DFT results

revPBE predicts that γ-vanadium dihydride has a DOS near E_F (about ±0.2 eV) of 0.508 states/eV per atom and an average electron speed at the Fermi level of 3.254 10⁵ m/s.
optB88-vdW gives TiMoC2 (R-3m) a DOS near E_F (about ±0.2 eV) of 0.342 states/eV per atom and an average electron speed at the Fermi level of 5.108 10⁵ m/s.
Measurements on MgB2 (P6/mmm) find a shear modulus of 115.3 GPa (ceramic, resonant ultrasound spectroscopy) and a Young's modulus of 273.5 GPa (ceramic, resonant ultrasound spectroscopy). DFT-PBEsol gives AlB2-type magnesium diboride (P6/mmm) a DOS near E_F (about ±0.2 eV) of 0.233 states/eV per atom, an average electron speed at the Fermi level of 8.458 10⁵ m/s, an isotropic shear modulus μ (Hill approximation) of 125.0 GPa, a VRH-averaged elastic modulus E of 294.8 GPa, an elastic tensor component C11 of 435.6 GPa and an elastic tensor component C12 of 56.03 GPa.
PW91 predicts that CuMgP (P6_3/mmc) has a DOS near E_F (about ±0.2 eV) of 0.113 states/eV per atom.
DFT-PBEsol predicts that C15 Ir2Sr (under biaxial strain of +3% in the (001) plane) has a DOS near E_F (about ±0.2 eV) of 1.089 states/eV per atom, a direction-averaged Drude plasma frequency of 3.311 eV, an ab-plane unscreened plasma frequency of 3.182 eV, a c-axis Drude plasma frequency of 3.556 eV, a direction-averaged resistivity scaling figure of merit (ρ_0λ) of 13.99 10⁻¹⁶ Ω m² and a resistivity–mean free path product in the basal plane of 15.54 10⁻¹⁶ Ω m².
DFT-PBEsol gives TaIr2Al (P4/mmm) a DOS near E_F (about ±0.2 eV) of 0.418 states/eV per atom, an average electron speed at the Fermi level of 7.126 10⁵ m/s, an isotropic shear modulus μ (Hill approximation) of 143.6 GPa, a VRH-averaged elastic modulus E of 366.5 GPa, an elastic tensor component C11 of 489.6 GPa and an elastic tensor component C12 of 143.2 GPa.
DFT-PBE predicts that IrRhAl2 (P4/mmm) has a DOS near E_F (about ±0.2 eV) of 0.307 states/eV per atom and an average electron speed at the Fermi level of 4.350 10⁵ m/s.
DFT-PBEsol predicts that D022 Pd3Nb (I4/mmm) has a DOS near E_F (about ±0.2 eV) of 0.464 states/eV per atom, an average electron speed at the Fermi level of 4.587 10⁵ m/s, a direction-averaged Drude plasma frequency of 4.492 eV, an ab-plane unscreened plasma frequency of 4.838 eV, a c-axis Drude plasma frequency of 3.703 eV and a direction-averaged resistivity scaling figure of merit (ρ_0λ) of 13.05 10⁻¹⁶ Ω m².
PW91 gives WTiC (I-4m2) a DOS near E_F (about ±0.2 eV) of 0.571 states/eV per atom.
When unstrained Ta (Im-3m) is measured, the plasma energy is 7.2 eV (295 K, Drude fit). DFT (r2SCAN) predicts that alpha-tantalum (under biaxial strain of -1% in the (001) plane) has a DOS near E_F (about ±0.2 eV) of 1.248 states/eV per atom, an average electron speed at the Fermi level of 6.216 10⁵ m/s, a direction-averaged Drude plasma frequency of 8.910 eV, an ab-plane unscreened plasma frequency of 8.990 eV, a c-axis Drude plasma frequency of 8.747 eV and a direction-averaged resistivity scaling figure of merit (ρ_0λ) of 4.313 10⁻¹⁶ Ω m².
DFT-PBE predicts that tungsten mononitride (P6_3/mmc) has a DOS near E_F (about ±0.2 eV) of 0.681 states/eV per atom and an average electron speed at the Fermi level of 4.245 10⁵ m/s.
DFT (r2SCAN) predicts that ZrHfBSi (P4/mmm) (in the unit cell of HfZrCSi) has a DOS near E_F (about ±0.2 eV) of 0.353 states/eV per atom and an average electron speed at the Fermi level of 7.444 10⁵ m/s.
DFT-PBE predicts that W2Mo (P-3m1) has a DOS near E_F (about ±0.2 eV) of 0.506 states/eV per atom and an average electron speed at the Fermi level of 7.611 10⁵ m/s.
DFT (r2SCAN) predicts that kotulskite (palladium monotelluride) (P6_3/mmc) (biaxially strained by +1.5% in the (0001) plane, cell otherwise fixed) has a DOS near E_F (about ±0.2 eV) of 0.516 states/eV per atom, an average electron speed at the Fermi level of 5.706 10⁵ m/s, a direction-averaged Drude plasma frequency of 5.609 eV, an ab-plane unscreened plasma frequency of 5.097 eV, a c-axis Drude plasma frequency of 6.513 eV and a direction-averaged resistivity scaling figure of merit (ρ_0λ) of 10.36 10⁻¹⁶ Ω m².
DFT (LDA) gives Cu3Au-type Ir3Hf (under biaxial strain of +2.4% in the (001) plane) a DOS near E_F (about ±0.2 eV) of 0.667 states/eV per atom, an average electron speed at the Fermi level of 5.288 10⁵ m/s, a direction-averaged Drude plasma frequency of 6.236 eV, an ab-plane unscreened plasma frequency of 6.134 eV, a c-axis Drude plasma frequency of 6.435 eV and a direction-averaged resistivity scaling figure of merit (ρ_0λ) of 7.782 10⁻¹⁶ Ω m².
DFT (LDA) gives NbRuRhAl (P4mm) a DOS near E_F (about ±0.2 eV) of 0.657 states/eV per atom and an average electron speed at the Fermi level of 4.046 10⁵ m/s.